First-principles data

thallium iron fluoride Tl3FeF6 (P2_1/c) by r²SCAN+U => computed minimum vertical gap between the valence and conduction bands 3.17 eV
Pd-Cu-In compound Pd2CuIn (Pmmn) by r²SCAN => ΔH_f -0.43 eV per atom
barium lanthanum zinc sulfide BaLa2ZnS5 (I4/mcm) by r²SCAN => ΔH_f -2.18 eV per atom
V2(PO4)3 (C2) by r²SCAN+U => ΔH_f -2.41 eV per atom
lanthanum manganese oxide LaMnO3 (Pnma) by PBE+U => average volume per atom 12.8 Å³ per atom [expt.: volume 12.14 Å³/atom (diffraction)]
CuBS2 (I-42d) by DD-r²SCANH with spin-orbit coupling => DD-r²SCANH direct–fundamental gap difference E_g,dir − E_g 0.00 eV
CdTeO4 (P2/c) by r²SCAN => net magnetic moment μ 0.00 μB/atom
AlNbO4 (Cmc21) by r²SCAN => average volume per atom 11.8 Å³ per atom
GaSiSe (R-3m) by r²SCAN+rVV10 => net magnetic moment μ 0.00 μB/atom
Mg2ScO2(BO3) (Pm) by r²SCAN => average volume per atom 10.1 Å³ per atom
nickel iron sulfide Ni11Fe4S16 (P3m1) by r²SCAN => average volume per atom 14.6 Å³ per atom
cerium magnesium arsenide CeMg5As4 (C2/m) by PBE => net magnetic moment μ 0.15 μB/atom
potassium nickel chromium fluoride KNiCrF6 (F-43m) by r²SCAN+U => net magnetic moment μ 0.56 μB/atom
LiSnN (R3m) by r²SCAN => density 5.03 g/cm3, decomposition energy ΔE_d (compound minus competing phases) 59 meV per atom, cohesion energy 3.44 eV per atom
lithium magnesium gallium oxide LiMg3GaO5 (C2/m) by HSE06 => computed energy gap 6.15 eV
barium strontium ruthenium oxide BaSr2RuO6 (P2_1) by r²SCAN => highest magnetic moment on any atom 1.05 Bohr magnetons, magnetization 0.00 T, energy advantage of parallel spin alignment over the best alternative arrangement -3 meV per magnetic atom